First-principles data

We ran DFT (LDA) on RuCo4Ni3 (space group Pmmm) and found that its calculated band gap is 0.0 eV.
When Hf2MoSiC4 (space group P3m1) (ordered, space group P3m1, 40% unlike pairs) is calculated with DFT-HSE06, the density of states within about 0.4 eV of the Fermi level is 0.198 states/eV per atom.
We ran DFT-r2SCAN on tetrataenite (NiFe) and found that its net magnetic moment is 1.8 μB/atom. In experiments on NiFe (alloy, Fm-3m), the saturation moment per atom is 1.64 μB (magnetic induction).
We ran DFT-HSE06 on LiCd2GaSe4 (space group I-4) and found that its mean electron effective mass is 0.17 m_e.
When ScBiGa2O6 (space group P-3) is calculated with DD-RSH-CAM, the calculated smallest direct gap is 4.533 eV.
We ran AM05 on Rh2Al3 (space group Fddd) (remark: doubtful: it includes the strain energy of another functional's geometry) and found that its energy relative to the I4/mmm structure is 32.49 meV/atom.
When Ta2WNbSe8 (space group P-6m2) is calculated with rev-vdW-DF2, the volume is 22 Å³/atom.
When ZrTiCo2 (space group P4/mmm) (P4/mmm order with 33% unlike pairs) is calculated with PET-OMat-S (machine-learned potential), the energy relative to the Fm-3m order is -19.99 meV/atom.